DFT results

Q: What does PBEsol give for Zn6S2Se3Te (No. 156)?
A: The volume is 22.2 Å³/atom.

Q: What does PBE give for TiVGa5 (No. 26) (+1% biaxial strain in the (010) plane)?
A: The volume is 16.4 Å³/atom.

Task: estimate the rSCAN result for Cu2GaAlO4 (No. 164).
Answer: volume 10.5 Å³/atom

Task: estimate the PBEsol result for NaLiMo2O4 (No. 12) (-0.8% biaxial strain in the (100) plane).
Answer: volume 9.7 Å³/atom

Q: What does GFN1-xTB (tight binding) give for In8P7As (Cm) (-1% biaxial strain in the (010) plane)?
A: The volume is 26.5 Å³/atom.

Task: estimate the PBE result for YbCrMnBi2 (No. 156) (+3% biaxial strain in the (0001) plane).
Answer: volume 27.5 Å³/atom

Task: estimate the r2SCAN result for MoHfC2 (No. 164).
Answer: volume 11.9 Å³/atom

Task: estimate the r2SCAN result for ordered Hf0.5Zr0.5O2 (No. 59).
Answer: volume 11.1 Å³/atom

Task: estimate the PBE result for GeSiO4 (P63) (-1% biaxial strain in the (0001) plane).
Answer: volume 16.7 Å³/atom

Task: estimate the rev-vdW-DF2 result for ZrTi2N3 (No. 164) (+1.5% uniaxial strain along [0001]).
Answer: volume 10.5 Å³/atom

Q: What does PBEsol give for Mg2GeO2S2 (Cm)?
A: The volume is 15.1 Å³/atom.

Q: What does LDA give for LiInO2 (No. 129)?
A: The volume is 11.2 Å³/atom.

Task: estimate the LAK result for B1 GeC (-3% biaxial strain in the (001) plane).
Answer: volume 10.0 Å³/atom

In experiments on unstrained Hf2Au (I4/mmm), the volume is 20.19 Å³/atom (diffraction).
Task: estimate the PET-MAD-S 1.6 (machine-learned potential) result for Hf2Au (No. 139) (-1.5% biaxial strain in the (001) plane).
Answer: volume 20.0 Å³/atom

Q: What does PBE give for LiMg6GaO8 (No. 123) (+2% uniaxial strain along [110])?
A: The volume is 9.6 Å³/atom.

Measurements on unstrained ThRu2 (Fd-3m) find a volume of 18.67 Å³/atom (diffraction).
Q: What does CHGNet 0.3.0 (machine-learned potential) give for C15 ThRu2 (+1% biaxial strain in the (001) plane)?
A: The volume is 18.8 Å³/atom.

Q: What does rigid-ion Morse (force field) give for MgZn5O6 (Cm) (+1.6% biaxial strain in the (001) plane)?
A: The volume is 11.8 Å³/atom.

Q: What does PBE give for GaAlNP (No. 25) (+1% biaxial strain in the (001) plane)?
A: The volume is 15.7 Å³/atom.

Task: estimate the r2SCAN+rVV10 result for B2 PtAl.
Answer: volume 14.3 Å³/atom

Experimentally, unstrained Ta3AlC2 (P63/mmc) has a volume of 13.18 Å³/atom (293 K, diffraction).
Task: estimate the PBEsol result for Ta3AlC2 (P63/mmc) (-2.25% uniaxial strain along [0001]).
Answer: volume 12.9 Å³/atom

Task: estimate the MACE-MPA-0 (machine-learned potential) result for Cu2InGaO4 (No. 10).
Answer: volume 12.9 Å³/atom

Task: estimate the LDA result for W2Re2SSe7 (No. 156).
Answer: volume 18.9 Å³/atom

Experiment gives ZnTe (F-43m) a volume of 28.22 Å³/atom (diffraction).
Task: estimate the WC result for zinc-blende ZnTe.
Answer: volume 27.8 Å³/atom

Q: What does PBE give for ordered Sn0.875Si0.125 (No. 215)?
A: The volume is 34.5 Å³/atom.

In the lab, unstrained Sn (Fd-3m) shows a volume of 34.19 Å³/atom (diffraction).
Task: estimate the PET-OMat-S (machine-learned potential) result for alpha-Sn (No. 227) (-0.75% biaxial strain in the (001) plane).
Answer: volume 36.6 Å³/atom

In the lab, Fe2PO5 (I41/amd) shows a volume of 11.08 Å³/atom (293 K, diffraction).
Q: What does PET-OMat-S (machine-learned potential) give for β-Fe2PO5?
A: The volume is 11.5 Å³/atom.

Task: estimate the PBEsol result for TiCoZn2 (No. 225).
Answer: volume 12.7 Å³/atom

Q: What does PBE give for SrMgFeH6 (No. 216)?
A: The volume is 9.5 Å³/atom.

Task: estimate the PBE result for ordered Sn0.125Si0.375Ge0.5 (No. 38) (+2.4% biaxial strain in the (010) plane).
Answer: volume 24.8 Å³/atom

Task: estimate the PBE result for TiSi2O6 (No. 5) (-1.5% biaxial strain in the (001) plane).
Answer: volume 15.0 Å³/atom

When CuGaO2 (R-3m) is measured, the volume is 11.32 Å³/atom (diffraction).
Task: estimate the PBE result for 2H-CuGaO2 (No. 194).
Answer: volume 11.6 Å³/atom

Experiment gives unstrained SrF2 (Fm-3m) a volume of 15.54 Å³/atom (diffraction).
Q: What does PET-OMat-S (machine-learned potential) give for strontiofluorite (SrF2) (-0.5% biaxial strain in the (110) plane)?
A: The volume is 16.7 Å³/atom.